DFT results

PET-OMAD-S+D3(BJ) (machine-learned potential) predicts that tetragonal strontium titanate (P4/mbm) (ε_biax = +0.8% in the (110) plane) has a volume of 11.7 Å^3/atom. Experiment gives unstrained SrTiO3 (Pm-3m) a volume of 11.91 Å³/atom (diffraction).
SevenNet-l3i5 (machine-learned potential) predicts that cubic Cs₂AgYCl₆ (Fm3̄m) has a volume of 32.0 Å^3/atom.